First-principles data

* beta-trisilicon tetranitride, sulfur at the nitrogen position (site 1 of 2), 1 out of 16: revTPSS (remark: doubtful: it includes the strain energy of another functional's geometry) energy of substitution 5.6 eV
* ordered InAs0.4Sb0.6 (I-4m2, no. 119), (100)-oriented surface, d_slab = 4.6 Å: GGA-PBE surface formation energy 0.3 J/m2
* ordered PbS0.8Se0.2 (C2/m, no. 12), (100)-oriented surface, d_slab = 12.3 Å: GGA-PBE surface formation energy 0.3 J/m2
* Cu2GaAlO4 (P-3m1), neutral Ga vacancy, 32-atom cell, from the pure elements: MACE-MPA-0 (machine-learned potential) formation enthalpy 6.1 eV
* wurtzite aluminium arsenide (P63mc, no. 186): GGA-PBEsol heat of formation -0.4 eV/atom [expt.: AlAs (F-43m): formation enthalpy -27 kcal/mol, or -0.585 eV/atom]
* CaCo2P2 (I4/mmm, no. 139), (100)-oriented surface, d_slab = 7.6 Å: DFT-LDA (remark: doubtful: it includes the strain energy of another functional's geometry) surface formation energy 1.6 J/m2
* cadmium monoantimonide (Pbca, no. 61), (001)-oriented surface, d_slab = 12.7 Å: vdW-DF-cx surface formation energy 0.4 J/m2
* ilmenite-type LiNbO3 (R-3): GGA-PBE atomic volume 11 Å^3/atom [expt.: volume 11.26 Å³/atom (diffraction)]
* CGeSi2 (P3m1, no. 156), (11-20)-oriented surface, d_slab = 5.2 Å: GGA-PBEsol average nearest-neighbor distance 2.054 Å, slab thickness between the outermost nuclei 4.656 Å, shortest interatomic distance 1.792 Å
* AsIn3Sb2 (P-3m1, no. 164): revTPSS average DOS within approximately ±0.4 eV of the Fermi level 0.475 states/eV per atom
* FeSi-type ruthenium monosilicide, (001)-oriented surface, d_slab = 21.3 Å: MACE-MPA-0 (machine-learned potential) surface formation energy 2.0 J/m2
* NbSSe (P63mc, no. 186), ultrathin sheet, N = 3 layers: SCAN average DOS within approximately ±0.2 eV of the Fermi level 0.875 states/eV per atom
* hafnium(IV) oxide (Pbca, no. 61), (001)-oriented surface, d_slab = 5.0 Å: HSE06@PBE theoretical E_g^dir 4.916 eV [expt.: bulk HfO2 (monoclinic, P21/c): smallest direct gap 5.61 eV (powder, 300 K, diffuse reflectance)]
* Pb3S2Se (P-3m1, no. 164), antimony at the sulfur position, 1 out of 8: optB88-vdW (remark: doubtful) energy of substitution 2.4 eV
* α-ZrSi (Pnma), (001) surface, 7.9 Å film: GGA-PBEsol surface formation energy 2.5 J/m2
* C2HfSi (R3m, no. 160), (11-20)-oriented surface, d_slab = 9.9 Å: vdW-DF-cx electron affinity χ 3.1 eV
* vanadium diboride (Cmmm, no. 65): WC average DOS within approximately ±0.4 eV of the Fermi level 0.407 states/eV per atom
* ordered Ga0.4Al0.6 (C2/m, no. 12), tin at the gallium position, 1 out of 16: GGA-PBE a 9.735 Å, unit cell dimension b 2.911 Å, c 7.100 Å, mean dopant–neighbour distance over the 12 closest atoms 3.009 Å, per-atom volume change ΔV/V_0 1.711 %
* zinc telluride, (110)-oriented surface, d_slab = 4.3 Å: HSE06 hybrid DFT electron affinity χ 2.6 eV [expt.: ZnTe (zincblende, F-43m): electron affinity 3.53 eV]
* ordered In0.8Al0.2P (I-4, no. 82), (100)-oriented surface, d_slab = 4.6 Å: PBE+D3(BJ) electron work function 4.3 eV
* Be3BiP (Pmm2, no. 25): GGA-PBE average DOS within approximately ±0.4 eV of the Fermi level 0.181 states/eV per atom
* TiAl2 (Cmcm), (001) surface, 9.4 Å film: GGA-PBEsol electron work function 4.2 eV
* Ga3AsP2 (P21), Cd substituting for Ga (site 2 of 3), 1 in 12: PET-MAD-S 1.6 (machine-learned potential) energy of substitution 1.2 eV
* InGa2AlSb4 (Pmm2), Ge substituting for Sb (next to 2 Ga and 2 In), 1 in 16: GGA-PBEsol a 4.378 Å, unit cell dimension b 8.749 Å, c 6.217 Å, mean dopant–neighbour distance over the 4 closest atoms 2.529 Å, per-atom volume change ΔV/V_0 -1.429 %